Computed values

tetragonal ordered InP0.5As0.5 [P-4m2, tetragonal]
functional: GFN1-xTB (tight binding)
Voigt–Reuss–Hill shear modulus: 18.88 GPa
VRH Young's modulus: 51.28 GPa
elastic stiffness coefficient c11: 90.84 GPa
elastic stiffness coefficient c12: 39.24 GPa
elastic stiffness coefficient c13: 51.47 GPa
elastic stiffness coefficient c33: 77.01 GPa

orthorhombic KScSn2O6 [Amm2, orthorhombic]
functional: MACE-MPA-0 (machine-learned potential)
Voigt–Reuss–Hill shear modulus: 60.47 GPa
VRH Young's modulus: 154.9 GPa
Voigt-Reuss-Hill Poisson ratio ν_VRH: 0.281
aggregate compressional wave velocity VP: 6.300 km/s
transverse acoustic velocity vT in polycrystalline form: 3.476 km/s
Debye temperature from elastic wave velocities: 480.2 K

zinc-blende ScN [F-43m, cubic]
functional: MACE-MPA-0 (machine-learned potential)
Voigt–Reuss–Hill shear modulus: 40.69 GPa
VRH Young's modulus: 111.4 GPa
energy relative to the rock-salt phase: 299.2 meV atom⁻¹
Voigt-Reuss-Hill Poisson ratio ν_VRH: 0.369
aggregate compressional wave velocity VP: 7.680 km/s
transverse acoustic velocity vT in polycrystalline form: 3.498 km/s

Al7P3Sb4 [R3m]
functional: PET-MAD-S 1.6+D3(BJ) (machine-learned potential)
Voigt–Reuss–Hill shear modulus: 33.26 GPa
VRH Young's modulus: 84.79 GPa
elastic stiffness coefficient c11: 109.5 GPa
elastic stiffness coefficient c12: 39.70 GPa
elastic stiffness coefficient c13: 34.61 GPa
elastic stiffness coefficient c33: 128.6 GPa

hexagonal InP [P6_3/mmc, hexagonal]
functional: PET-OMat-S (machine-learned potential)
Voigt–Reuss–Hill shear modulus: 15.25 GPa
VRH Young's modulus: 42.67 GPa
total energy per atom referenced to the wurtzite (B4) structure: 302.4 meV atom⁻¹
lab value: InP (F-43m): shear modulus 33 GPa, Young's modulus 89 GPa

coloradoite (HgTe)
functional: r²SCAN+rVV10
Voigt–Reuss–Hill shear modulus: 13.36 GPa
VRH Young's modulus: 36.28 GPa
elastic stiffness coefficient c11: 52.37 GPa
elastic stiffness coefficient c12: 37.80 GPa
elastic stiffness coefficient c44: 20.03 GPa
Voigt-Reuss-Hill Poisson ratio ν_VRH: 0.358
lab value: shear modulus 14.7 GPa, Young's modulus 39.4 GPa (290 K, Hill average from single-crystal stiffnesses), C11 53.6 GPa (cubic), C12 38.1 GPa (zincblende, 290 K), C44 21.1 GPa (single crystal), Poisson's ratio 0.344 (isotropic average of measured elastic constants)

CuAu-ordered CuInS2 [P-4m2], at 2 GPa
functional: DFT (PBEsol)
Voigt–Reuss–Hill shear modulus: 25.54 GPa
VRH Young's modulus: 69.68 GPa
elastic stiffness coefficient c11: 132.8 GPa
elastic stiffness coefficient c12: 50.45 GPa
elastic stiffness coefficient c13: 74.65 GPa
elastic stiffness coefficient c33: 105.2 GPa

Cd4SSeTe2 [P2/m]
functional: PET-MAD-S 1.6 (machine-learned potential)
Voigt–Reuss–Hill shear modulus: 26.79 GPa
VRH Young's modulus: 69.87 GPa

rutile TiO2
functional: CHGNet 0.3.0 (machine-learned potential)
Voigt–Reuss–Hill shear modulus: 91.07 GPa
VRH Young's modulus: 236.7 GPa
elastic stiffness coefficient c11: 246.9 GPa
elastic stiffness coefficient c12: 160.6 GPa
elastic stiffness coefficient c13: 149.6 GPa
elastic stiffness coefficient c33: 388.4 GPa
lab value: shear modulus 113.1 GPa (rutile), Young's modulus 283 GPa (rutile, ceramic), C11 273 GPa (rutile, single crystal, 293 K), C12 177.96 GPa (rutile, single crystal, 298 K), C13 149 GPa (rutile, single crystal, 293 K), C33 481.9 GPa (rutile)

tetragonal Pd3PtNiSi5 [P4mm, tetragonal]
functional: PET-OMat-S (machine-learned potential)
Voigt–Reuss–Hill shear modulus: 10.61 GPa
VRH Young's modulus: 31.18 GPa
elastic stiffness coefficient c11: 178.8 GPa
elastic stiffness coefficient c12: 163.9 GPa
elastic stiffness coefficient c13: 159.6 GPa
elastic stiffness coefficient c33: 187.7 GPa

cubic SrNbO3
functional: MACE-MPA-0 (machine-learned potential)
Voigt–Reuss–Hill shear modulus: 75.71 GPa
VRH Young's modulus: 198.1 GPa
elastic stiffness coefficient c11: 337.6 GPa
elastic stiffness coefficient c12: 89.80 GPa
elastic stiffness coefficient c44: 53.83 GPa
Voigt-Reuss-Hill Poisson ratio ν_VRH: 0.308

cubic HfSe2 [Pa-3, cubic]
functional: PET-OMAD-S+D3(BJ) (machine-learned potential)
Voigt–Reuss–Hill shear modulus: 27.71 GPa
VRH Young's modulus: 75.71 GPa
ΔE vs. 1T structure: 282.1 meV atom⁻¹
Voigt-Reuss-Hill Poisson ratio ν_VRH: 0.366
aggregate compressional wave velocity VP: 3.979 km/s
transverse acoustic velocity vT in polycrystalline form: 1.829 km/s

tetragonal InGaY2N4 [P-42m, tetragonal]
functional: SevenNet-l3i5+D3(BJ) (machine-learned potential)
Voigt–Reuss–Hill shear modulus: 33.83 GPa
VRH Young's modulus: 93.60 GPa
elastic stiffness coefficient c11: 164.6 GPa
elastic stiffness coefficient c12: 117.9 GPa
elastic stiffness coefficient c13: 120.4 GPa
elastic stiffness coefficient c33: 157.2 GPa

trigonal In2AlP2As [P3m1, trigonal]
functional: DFT (PBEsol)
Voigt–Reuss–Hill shear modulus: 33.97 GPa
VRH Young's modulus: 87.40 GPa
elastic stiffness coefficient c11: 119.4 GPa
elastic stiffness coefficient c12: 45.19 GPa
elastic stiffness coefficient c13: 38.34 GPa

cubic RuCu [Pm-3m, cubic], using the RuAl cell parameters
functional: PET-OMat-S (machine-learned potential)
Voigt–Reuss–Hill shear modulus: 52.75 GPa
VRH Young's modulus: 142.5 GPa
elastic stiffness coefficient c11: 171.5 GPa
elastic stiffness coefficient c12: 153.0 GPa
elastic stiffness coefficient c44: 134.7 GPa
Voigt-Reuss-Hill Poisson ratio ν_VRH: 0.351

rock-salt GaAs [Fm-3m]
functional: MACE-MPA-0 (machine-learned potential)
Voigt–Reuss–Hill shear modulus: 35.42 GPa
VRH Young's modulus: 91.72 GPa
energy relative to zinc blende: 287.4 meV atom⁻¹
lab value: GaAs (F-43m): shear modulus 46.6 GPa, Young's modulus 124 GPa